ordered MgSn0.5Si0.5N2 (I-42m, #121) by HSE06 -> calculated minimum direct band gap 3.24 eV, mass density 4.35 g/cm³, E_hull (compound itself excluded from the hull) 77 meV/atom
Cu2SiTe2Se (Cmc21, #36) by HSE06 -> calculated minimum direct band gap 1.20 eV, calculated band gap in the presence of spin-orbit coupling 0.95 eV
CdGeN2 (Pna21) by HSE06 -> calculated minimum direct band gap 2.31 eV, calculated band gap in the presence of spin-orbit coupling 2.31 eV
C4H4O3N2 (P212121, #19) by HSE06 -> calculated minimum direct band gap 4.38 eV
Bi2(SeO3)2(SeO4) (C2/c, #15) by HSEsol -> calculated minimum direct band gap 5.22 eV, calculated band gap in the presence of spin-orbit coupling 4.59 eV, mass density 6.13 g/cm³
RbHfF5 (Cmce) by HSE06 -> calculated minimum direct band gap 9.15 eV, calculated band gap in the presence of spin-orbit coupling 9.10 eV
Cu2InBSe4 (I-4, #82) by r²SCAN -> calculated minimum direct band gap 0.97 eV
Bi3GaSi6O18 (P3, #143) by r2SCANh -> calculated minimum direct band gap 4.43 eV, calculated band gap in the presence of spin-orbit coupling 4.38 eV, mass density 4.99 g/cm³, E_hull (compound itself excluded from the hull) 75 meV/atom
CrTe3 (P21/c, #14) by r2SCAN+rVV10 -> calculated minimum direct band gap 0.50 eV [lab value: CrTe3 (P21/c): band gap 0.9 eV (monolayer, film, approximate, MBE-grown)]
B1 MgS by HSE06+D3 -> calculated minimum direct band gap 5.28 eV, mass density 2.80 g/cm³, E_hull (compound itself excluded from the hull) -847 meV/atom [lab value: density 2.68 g/cm³ (cubic, 298 K)]
Ra5Ga6O14 (Cmc21, #36) by HSE06 -> calculated minimum direct band gap 4.15 eV, calculated band gap in the presence of spin-orbit coupling 3.94 eV, mass density 6.90 g/cm³, E_hull (compound itself excluded from the hull) 66 meV/atom
ZnSnF6 (R-3) by HSE06 -> calculated minimum direct band gap 6.40 eV
Ga(NO2)(NO3)4 (C2, #5) by HSE06 -> calculated minimum direct band gap 3.69 eV, calculated band gap in the presence of spin-orbit coupling 3.68 eV
α-NaVO3 (C2/c, #15) by HSE06 -> calculated minimum direct band gap 5.06 eV, mass density 2.83 g/cm³, E_hull (compound itself excluded from the hull) -77 meV/atom [lab value: band gap 3.1 eV (powder, 295 K, diffuse reflectance), density 2.91 g/cm³ (α, monoclinic, single crystal, directly measured)]
Li2TeO4 (P4122, #91) by HSE06 -> calculated minimum direct band gap 4.43 eV, calculated band gap in the presence of spin-orbit coupling 4.43 eV
FeB2O4 (C2/c) by HSE06 -> calculated minimum direct band gap 3.65 eV, mass density 4.18 g/cm³, E_hull (compound itself excluded from the hull) 32 meV/atom